Calculated properties

r²SCAN+rVV10 predicts that Tl2TeSe4 (space group C2/m) (remark: the crystal is unstable) has a −ΔE_rxn for O2 uptake of 3.26 eV per molecule.
GGA-PBE gives ZrBeB6 (space group Fm-3m, cubic) a computed bandgap energy of 0.00 eV.
Measurements on NaBaBi (P-62m) find a volume of 36.16 Å³/atom (diffraction). r²SCAN gives NaBaBi (space group P-62m, hexagonal) a cell volume per atom of 37.2 Å³ per atom.
GGA-PBE gives BaCoO2 (space group P3121, trigonal) a net magnetization of 0.00 μB/atom.